First-principles data

Al6Sb5Bi in P-4m2 / DFT (PBE) / density ρ: 4.425 g/cm^3 / avg. NN distance r_NN: 2.705 Å / a-axis lattice constant: 4.429 Å / c lattice constant: 18.74 Å / average distance from the Al site to its 4 nearest neighbors: 2.710 Å
NiCuSn2 in P-6m2 / DFT (PBE) / density ρ: 8.160 g/cm^3 / avg. NN distance r_NN: 2.599 Å / a-axis lattice constant: 4.047 Å / c lattice constant: 10.32 Å / average distance from the Ni site to its 8 nearest neighbors: 2.618 Å
LaFe2Pb2 in I4/mmm / DFT (PBEsol) / density ρ: 9.877 g/cm^3 / avg. NN distance r_NN: 2.786 Å / a-axis lattice constant: 4.316 Å / c lattice constant: 12.01 Å / average distance from the La site to its 8 nearest neighbors: 3.397 Å
wurtzite MgO in P63mc / DFT (PBEsol) / density ρ: 2.828 g/cm^3 / avg. NN distance r_NN: 1.974 Å / a-axis lattice constant: 3.301 Å / c lattice constant: 5.015 Å / minimum pair distance r_min around Mg sites: 1.974 Å; vs experiment: MgO (halite structure, Fm-3m): density = 3.581 g/cm³ (calculated from X-ray cell)
CoMn in P-6m2 / DFT (PBE) (remark: doubtful) / density ρ: 9.067 g/cm^3 / avg. NN distance r_NN: 2.435 Å / a-axis lattice constant: 2.470 Å / c lattice constant: 3.948 Å / average distance from the Mn site to its 12 nearest neighbors: 2.452 Å
WAs2 in C2/m / DFT (r2SCAN) / density ρ: 10.84 g/cm^3 / avg. NN distance r_NN: 2.544 Å / a-axis lattice constant: 9.076 Å / lattice parameter b: 3.350 Å / c lattice constant: 7.719 Å / interaxial angle β in the conventional cell: 119.4 degrees; vs experiment: a = 9.079, b = 3.318, c = 7.692 Å (on the paper's own axes)
NiAg in Pm-3m / DFT (PBEsol) / density ρ: 10.29 g/cm^3 / avg. NN distance r_NN: 2.595 Å / a-axis lattice constant: 2.996 Å / minimum pair distance r_min around Ag sites: 2.595 Å
B2NSb in R3m / DFT (PBEsol) / density ρ: 5.531 g/cm^3 / avg. NN distance r_NN: 1.774 Å / a-axis lattice constant: 3.195 Å / c lattice constant: 16.03 Å / average distance from the Sb site to its 4 nearest neighbors: 2.174 Å
YGaScN3 in Cm / DFT (PBEsol) / density ρ: 4.844 g/cm^3 / avg. NN distance r_NN: 2.037 Å / a-axis lattice constant: 6.135 Å / lattice parameter b: 10.73 Å / c lattice constant: 5.116 Å / interaxial angle β in the conventional cell: 90.01 degrees
SnGeO4 in I41/a / DFT (PBE) / density ρ: 6.528 g/cm^3 / avg. NN distance r_NN: 1.852 Å / a-axis lattice constant: 4.860 Å / c lattice constant: 11.00 Å / average distance from the Sn site to its 8 nearest neighbors: 2.235 Å
Ba2CdSnH8 in P4mm / PBE+D3(BJ) / density ρ: 5.015 g/cm^3 / avg. NN distance r_NN: 2.189 Å / a-axis lattice constant: 4.125 Å / c lattice constant: 9.998 Å / average distance from the Cd site to its 5 nearest neighbors: 2.037 Å
HfSe2 in I41/amd / DFT (PBE) / density ρ: 6.898 g/cm^3 / avg. NN distance r_NN: 2.652 Å / a-axis lattice constant: 5.306 Å / c lattice constant: 11.51 Å / average distance from the Se site to its 3 nearest neighbors: 2.659 Å; vs experiment: HfSe2 (P-3m1): density = 7.46 g/cm³
γ-Fe2SiO4 in Fd-3m / DFT (PBEsol) / density ρ: 4.936 g/cm^3 / avg. NN distance r_NN: 1.790 Å / a-axis lattice constant: 8.185 Å / average distance from the Fe site to its 6 nearest neighbors: 2.113 Å; vs experiment: density = 4.848 g/cm³ (γ, 298 K), a = 8.235 Å (gamma (spinel), powder, 298 K, X-ray diffraction in diamond anvil cell)
ordered Al0.5In0.5Sb in R3m / DFT (LDA) / density ρ: 5.220 g/cm^3 / avg. NN distance r_NN: 2.673 Å
PdCdInZn in P4mm / DFT (PBEsol) / density ρ: 9.455 g/cm^3 / avg. NN distance r_NN: 2.815 Å / a-axis lattice constant: 3.492 Å / c lattice constant: 5.745 Å / average distance from the Pd site to its 10 nearest neighbors: 2.851 Å
MgSiSb2 in R3m / DFT (PBE) / density ρ: 3.904 g/cm^3 / avg. NN distance r_NN: 2.633 Å / a-axis lattice constant: 4.437 Å / c lattice constant: 22.15 Å / average distance from the Mg site to its 4 nearest neighbors: 2.770 Å